Computed values

Zn3WN4 (Pmn21); r2SCANh; calculated lowest direct bandgap 3.96 eV; calculated energy gap including spin-orbit interaction 3.75 eV; theoretical density 7.45 g/cc; energy relative to competing phases -186 meV per atom [measured: band gap 4.0 eV (powder, diffuse reflectance)]
trigonal Ba2MgH6 (P-3m1); HSE06; calculated lowest direct bandgap 3.97 eV
orthorhombic K2Mg3H8 (Cmmm); HSE06; calculated lowest direct bandgap 4.85 eV
orthorhombic aluminium oxyfluoride (Pnma); HSE06; calculated lowest direct bandgap 7.75 eV
trigonal NaLiZnTe2 (P3m1); r2SCAN+rVV10; calculated lowest direct bandgap 1.42 eV
tetragonal ordered MgSe0.8S0.2 (I-4); HSE06; calculated lowest direct bandgap 3.75 eV
cubic Rb2KAsBr6 (Fm-3m); HSE06; calculated lowest direct bandgap 3.68 eV
Ca2Nb2O7 (P21); HSE06; calculated lowest direct bandgap 4.60 eV
LiCaAsO4 (Pnma); HSE06; calculated lowest direct bandgap 5.93 eV; calculated energy gap including spin-orbit interaction 5.93 eV
KCrV2O7 (P2/c); HSE06; calculated lowest direct bandgap 3.38 eV; theoretical density 3.79 g/cc; energy relative to competing phases 28 meV per atom
BaSi2-type barium digermanide; HSEsol; calculated lowest direct bandgap 1.00 eV; calculated energy gap including spin-orbit interaction 0.87 eV; theoretical density 5.34 g/cc; energy relative to competing phases -37 meV per atom [measured: band gap 1.0 eV (orthorhombic), density 5.14 g/cm³ (orthorhombic BaSi2 type)]
Sr2ZnMoO6 (I4/m); HSE06; calculated lowest direct bandgap 3.79 eV; calculated energy gap including spin-orbit interaction 3.63 eV [measured: band gap 2.7 eV (powder, diffuse reflectance)]
orthorhombic Ca3SiBr2 (Immm); HSE06; calculated lowest direct bandgap 0.86 eV; calculated energy gap including spin-orbit interaction 0.72 eV
Ruddlesden-Popper Ba2PbO4 (I4/mmm); HSE06; calculated lowest direct bandgap 3.17 eV; calculated energy gap including spin-orbit interaction 2.46 eV [measured: optical gap 1.45 eV (from a Tauc plot, at an unstated temperature, by diffuse reflectance, on a powder)]
rhombohedral RbBS2 (R-3c); HSE06; calculated lowest direct bandgap 3.86 eV
trigonal Ca2SeBr2 (P-3m1); HSE06; calculated lowest direct bandgap 4.94 eV; calculated energy gap including spin-orbit interaction 4.16 eV
chalcopyrite magnesium germanium arsenide; HSE06; calculated lowest direct bandgap 1.51 eV; calculated energy gap including spin-orbit interaction 1.45 eV
orthorhombic CaW2O7 (Cmc2_1); HSE06; calculated lowest direct bandgap 3.54 eV
Ca2LaTaO6 (Pc); HSE06; calculated lowest direct bandgap 5.92 eV; calculated energy gap including spin-orbit interaction 5.73 eV
orthorhombic Ti2VO4 (Fdd2); r2SCANh; calculated lowest direct bandgap 0.87 eV; theoretical density 4.81 g/cc; energy relative to competing phases 36 meV per atom
hexagonal Na3Ca3AlAs4 (P6_3mc); HSE06; calculated lowest direct bandgap 1.60 eV
hexagonal LiIO4·3H2O (P6_3mc); HSE06; calculated lowest direct bandgap 4.41 eV; calculated energy gap including spin-orbit interaction 4.39 eV
monoclinic Cd2Zn2TeS3 (C2); r2SCAN+rVV10; calculated lowest direct bandgap 1.58 eV
ferrous pseudobrookite (iron dititanate); HSE06; calculated lowest direct bandgap 2.07 eV; theoretical density 4.19 g/cc; energy relative to competing phases -11 meV per atom
tetragonal CuIn3As2Te2 (P-4m2); HSE06+D3; calculated lowest direct bandgap 0.67 eV; calculated energy gap including spin-orbit interaction 0.48 eV; theoretical density 6.00 g/cc; energy relative to competing phases 3 meV per atom
rhombohedral CaPbTe2 (R-3m); HSE06; calculated lowest direct bandgap 2.03 eV
orthorhombic strontium azide (Fddd); HSE06; calculated lowest direct bandgap 5.00 eV; theoretical density 2.67 g/cc; energy relative to competing phases 103 meV per atom [measured: density 2.73 g/cm³]
orthorhombic HgSO4·H2O (Pna2_1); HSE06; calculated lowest direct bandgap 3.84 eV
monoclinic LaGaTe2 (P2_1/m); HSE06; calculated lowest direct bandgap 1.57 eV
trigonal BaMg2O3 (P-3m1); HSE06; calculated lowest direct bandgap 3.13 eV
tetragonal zirconium oxysulfide; HSE06; calculated lowest direct bandgap 1.66 eV
triclinic Ga2GeO5 (P-1); HSE06; calculated lowest direct bandgap 4.76 eV